Simulation summary

Task: estimate the SevenNet-l3i5 (machine-learned potential) result for Co₇Fe (space group P6̄m2, #187).
Answer: bulk modulus 112 GPa

Q: What does r2SCAN meta-GGA give for hexagonal SnMn₃?
A: The bulk modulus is 58 GPa.
In the lab, it shows a bulk modulus of 64.5 GPa (hexagonal kagome, antiferromagnetic, single crystal, 300 K, resonant ultrasound spectroscopy).

Q: What does PET-OMat-S (machine-learned potential) give for VSrF₆ (space group Fm3̄m, #225)?
A: The bulk modulus is 49 GPa.

Task: estimate the HSE06 hybrid DFT result for Cd3SbCl3 (space group Pm).
Answer: bulk modulus 15 GPa

Task: estimate the PET-MAD-S 1.6 (machine-learned potential) result for Ag2ZnI4 (space group Aem2).
Answer: bulk modulus 16 GPa

Task: estimate the r2SCAN meta-GGA result for CrNbHf₄N₆ (space group Amm2, #38).
Answer: bulk modulus 255 GPa

Task: estimate the PET-OMat-S (machine-learned potential) result for V₅W₄Nb (space group P4/mmm, #123).
Answer: bulk modulus 217 GPa

Q: What does PET-OMat-S (machine-learned potential) give for SnPt₆Nb (space group P4/mmm, #123)?
A: The bulk modulus is 206 GPa.

Q: What does PET-OMat-S (machine-learned potential) give for MgAgZn2Te4 (space group Ama2)?
A: The bulk modulus is 39 GPa.

Q: What does PET-OMat-S (machine-learned potential) give for Ir5Si3 (space group Cmmm)?
A: The bulk modulus is 269 GPa.

Q: What does vdW-DF give for Pd₂ZrO₆ (space group P3̄1m, #162)?
A: The bulk modulus is 176 GPa.

Task: estimate the DFT (PBEsol) result for LaRuSbO6 (space group P312).
Answer: bulk modulus 145 GPa

Q: What does PET-OMat-S (machine-learned potential) give for Fe₅Si (space group P4/mmm, #123)?
A: The bulk modulus is 137 GPa.

Task: estimate the PET-MAD-S 1.6 (machine-learned potential) result for Al₃Cu₄ (space group C2/m, #12) (remark: doubtful: it relaxed to a cell whose proportions differ from the given one's by over 8%).
Answer: bulk modulus 116 GPa

Q: What does SG4 give for PbAgLa₂ (space group Fm3̄m, #225)?
A: The bulk modulus is 56 GPa.

Task: estimate the r²SCAN+D3(BJ) result for HfNAt (space group Pmmn).
Answer: bulk modulus 44 GPa